Calculated properties

| Crystal | Symmetry | Method | Result | expt. |
|---|---|---|---|---|
| Bi2Ti4O11 | C2/c | r²SCAN | V/N 12.3 Å3/atom | volume = 12.19 Å³/atom (diffraction) |
| CaCl<sub>4</sub>IK | Imma, No. 74 | HSEsol | magnetization M 0.00 Bohr magnetons per atom | - |